{"formula": "Rb₂CsKAg₄Se₄", "sg": "C2/m, #12", "xc": "DFT-HSE06", "theoretical band-gap energy [eV]": 1.05}
{"formula": "Sc2RuAg2", "sg": "I4/mmm", "xc": "r2SCAN+SOC", "electronic DOS in a window of about ±0.2 eV centered on the Fermi energy [states/eV per atom]": 0.444}
{"formula": "Pd₂Si₃", "sg": "P6₃/mmc, #194", "case": "+2.4% uniaxial strain along [0001], other dimensions held", "xc": "DFT-r2SCAN", "nearest-neighbor distance averaged over all atoms [Å]": 2.487, "shortest Si–neighbor distance in the first coordination shell [Å]": 2.457, "maximum distance from Si to its first-shell neighbors [Å]": 2.612}
{"formula": "BaHfTe3", "sg": "R-3c", "xc": "DFT-r2SCAN", "V/N [Å3/atom]": 35.1}
{"formula": "HgSb₂Se₂Cl₂", "sg": "C2/m, #12", "case": "+0.8% biaxial strain in the (001) plane", "xc": "DFT-HSE06", "theoretical band-gap energy [eV]": 1.30}
{"formula": "CsNaAg₂Te₂", "sg": "P3̄m1, #164", "xc": "DFT-HSE06", "remark": "doubtful: two programs disagree under PBEsol", "lattice parameter c [Å]": 9.390}
{"formula": "Nb₄C₃N", "sg": "Fmm2, #42", "xc": "MACE-MPA-0 (machine-learned potential)", "polycrystalline shear modulus in the Voigt-Reuss-Hill approximation [GPa]": 84.71, "Young's modulus (Voigt–Reuss–Hill average) [GPa]": 233.3, "highest Gamma-point phonon wavenumber of the calculated cell [cm⁻¹]": 500.2, "ΔE_mix vs. P6̄m2 NbN and P6̄m2 NbC [meV/atom]": 31.81, "VRH Poisson's ratio": 0.377, "polycrystalline P-wave velocity [km s⁻¹]": 7.527}
{"formula": "Co₄CuAgAl₂", "sg": "Cmmm, #65", "xc": "HISS", "V/N [Å3/atom]": 13.5}
{"formula": "Zr5Sn", "sg": "Cmmm", "xc": "r2SCAN+SOC", "E_form [eV atom⁻¹]": -0.26}
{"formula": "BaSnSSe", "sg": "Pmm2, #25", "xc": "DFT-PBEsol", "remark": "without LO-TO splitting", "highest-frequency Γ mode without LO–TO splitting [cm⁻¹]": 217}
{"formula": "RbFe₂As₂", "sg": "I4/mmm, #139", "xc": "PBEsol+DMFT", "largest persistent d-electron local moment in the paramagnet [μB]": 1.295, "largest instantaneous d-electron local moment [μB]": 2.166, "quasiparticle mass enhancement": 3.098}
{"formula": "coloradoite (mercury telluride)", "case": "+1% biaxial strain in the (110) plane", "xc": "vdW-DF3-opt2", "V/N [Å3/atom]": 36.3, "measured": "unstrained HgTe (F-43m): volume = 33.50 Å³/atom (diffraction)"}
{"formula": "Nb₂AlC", "sg": "R3m, #160", "xc": "DFT-PBEsol", "basal-plane ρe-ph at 300 K [μΩ·cm]": 11.69, "c-axis electron-phonon resistivity at 300 K [μΩ·cm]": 65.41, "electron-phonon coupling strength λ": 0.369, "300 K electron mean free path [nm]": 8.757, "measured": "Nb2AlC (P63/mmc): resistivity = 29.4 μΩ cm (ceramic), resistivity = 29 μΩ cm (300 K)"}
{"formula": "strontium carbonate", "sg": "R3m, #160", "case": "+1.5% uniaxial strain along [0001]", "xc": "DFT (LDA)", "energy difference ΔE with respect to the unstrained lattice [meV/atom]": 0.174, "applied uniaxial stress (σ > 0 for tension) [GPa]": 0.622}
{"formula": "LaMgAg₂In₂", "sg": "P3̄m1, #164", "xc": "PET-MAD-S 1.6 (machine-learned potential)", "polycrystalline shear modulus in the Voigt-Reuss-Hill approximation [GPa]": 18.57, "Young's modulus (Voigt–Reuss–Hill average) [GPa]": 50.84, "C11 [GPa]": 110.0, "C12 [GPa]": 54.45, "C13 [GPa]": 44.15, "C33 [GPa]": 84.26}
{"formula": "hafnium diselenide", "sg": "R3̄m, #166", "case": "-3% biaxial strain in the (0001) plane", "xc": "r2SCAN+D3(BJ)", "V/N [Å3/atom]": 24.5}